r2SCAN meta-GGA run on WMoCrC3 (Amm2) finished: DOS within ~0.4 eV of EF = 0.241 states/eV per atom, Hill-averaged shear modulus GH = 259.1 GPa, VRH-averaged elastic modulus E = 628.9 GPa, ν (Hill average) = 0.214, vL (polycrystal) = 8.239 km s⁻¹, aggregate shear-wave velocity VS = 4.971 km s⁻¹
DFT (PBEsol) run on AgNCO (P21/m), Re substituting for Ag, 1 in 8 finished: total magnetic moment per cell = 4 Bohr magnetons, maximum local spin moment = 3.461 Bohr magnetons
TM run on Pt₂Rh (#139), neutral Rh-site vacancy (V_Rh), 27-atom supercell, Pt-rich conditions (remark: doubtful: it includes the strain energy of another functional's geometry) finished: defect formation energy = 1.32 eV
DFT (PBEsol) run on Ti3Ga (Pmmn) finished: cell volume per atom = 15.8 Å³ per atom; vs measured: Ti3Ga (P63/mmc): volume 16.54 Å³/atom (diffraction)
r2SCAN meta-GGA run on In2GaPAs2 (P3m1) finished: lattice parameter a = 4.167 Å, cell parameter along the c axis = 20.48 Å
MACE-MPA-0 (machine-learned potential) run on W2Mo8Cr (C2/m) finished: Hill-averaged shear modulus GH = 119.5 GPa, VRH-averaged elastic modulus E = 318.2 GPa, ν (Hill average) = 0.331, vL (polycrystal) = 6.387 km s⁻¹, aggregate shear-wave velocity VS = 3.208 km s⁻¹, Debye temperature from elastic constants = 430.2 K
r2SCAN meta-GGA run on NiAl2O4 (I41/amd), Li substituting for Ni, 1 in 4 finished: near-EF spin polarization = -99.70 %, total magnetic moment per cell = 7 Bohr magnetons
r2SCAN meta-GGA run on KTaO3 (Pm-3m), Ir substituting for Ta, 1 in 7 finished: total magnetic moment per cell = 2 Bohr magnetons, maximum local spin moment = 1.070 Bohr magnetons
PET-OMat-S (machine-learned potential) run on BiSnSe₃ (#11), (010) face, 8.1 Å thick layer finished: E_surf = 0.20 J m-2
HSE06 hybrid DFT run on ZrHf₄S₈Te₂, Cl substituting for S (Cl_S) (site 2 of 4) in a sheet, on 1 of 24 sublattice sites finished: substitution energy E_sub = 0.14 eV
BLYP run on Bi₂AgPtO₆ (#146), neutral O-site vacancy (V_O) (3-fold site), 30-atom supercell, elemental reference states (remark: doubtful: it includes the strain energy of another functional's geometry) finished: defect formation energy = 1.62 eV
DFT-LDA run on TaZrN₃ (#62), (100) face, 11.4 Å thick layer finished: computed band-gap energy = 0.34 eV
r2SCAN meta-GGA run on rock-salt MgO, Au substituting for Mg (Au_Mg), on 1 of 16 sublattice sites finished: computed largest gap near EF = 1.822 eV, computed energy gap between occupied and unoccupied states = 0.864 eV; vs measured: undoped MgO (Fm-3m): band gap 7.6 eV
DFT (PBEsol) run on Al₃GaN₂As₂ (#156) finished: DOS within ~0.4 eV of EF = 0.131 states/eV per atom
r²SCAN+D3(BJ)-ATM run on CuSe₂Cl (#14), freestanding sheet, 3-layer-thick film finished: computed lowest direct band-gap energy E_dir = 0.916 eV; vs measured: bulk CuSe2Cl (P21/c): band gap 1.45 eV
HSE06+D3(BJ) run on Bi₃SbS₃Te₃ (#8), neutral S-site vacancy (V_S) (next to 3 Sb), 30-site supercell finished: computed energy gap between occupied and unoccupied states = 0.461 eV